DFT results

Q: What does PET-MAD-S 1.6 (machine-learned potential) give for Li2CuTaSe2S2 (#42)?
A: The shear modulus (Hill average) is 15.75 GPa, the Young's modulus (Hill average) is 41.86 GPa, the Poisson's ratio (Hill average) is 0.329, the longitudinal speed of sound in a polycrystal is 3.693 km/s, the transverse speed of sound in a polycrystal is 1.865 km/s and the elastic Debye temperature is 222.1 K.

Q: What does MACE-MPA-0 (machine-learned potential) give for Ni4Au3In3 (P2/m)?
A: The bulk modulus is 101 GPa.

Q: What does r²SCAN give for Ca4BiS2Cl (#139)?
A: The hole mass (harmonic mean over directions) is 0.419 m_e, the shear modulus (Hill average) is 30.46 GPa, the Young's modulus (Hill average) is 74.71 GPa, the elastic constant C11 is 105.3 GPa and the elastic constant C12 is 17.61 GPa.

Q: What does LAK give for Ru3Ni (#25) (+0.75% equibiaxial strain in (001))?
A: The volume is 13.5 Å³ per atom.

Q: What does HSE06 give for FrAgSnCl2F4 (#5)?
A: The theoretical band gap is 4.38 eV.

Task: estimate the GGA-PBEsol result for Ti3TaMg2C2 (#156).
Answer: bulk modulus 110 GPa

Task: estimate the PET-OMAD-S (machine-learned potential) result for W2Ir4CuNi (#129) (-1.5% equibiaxial strain in (001)).
Answer: energy relative to the unstrained cell 8.030 meV/atom and mean in-plane stress, positive in tension -6.522 GPa

Task: estimate the LAK result for Mg2SnSiN4 (#121) ([001] axis strained uniaxially by +1%).
Answer: energy relative to the unstrained cell 0.549 meV/atom and uniaxial stress, positive in tension 1.706 GPa

Q: What does MS1 give for C12H14Ru (P212121) (at 1.5 GPa)?
A: The theoretical band gap is 3.35 eV.

Task: estimate the GFN1-xTB (tight binding) result for CGe13Si2 (#156).
Answer: volume 22.6 Å³ per atom

Q: What does GGA-PBEsol give for A15 Cr3Ir?
A: The volume is 12.1 Å³ per atom.
Measurements on Cr3Ir (Pm-3n) find a volume of 12.85 Å³/atom (diffraction).

Task: estimate the rev-vdW-DF2 result for Ru2In3Pb (#69).
Answer: theoretical band gap 0.00 eV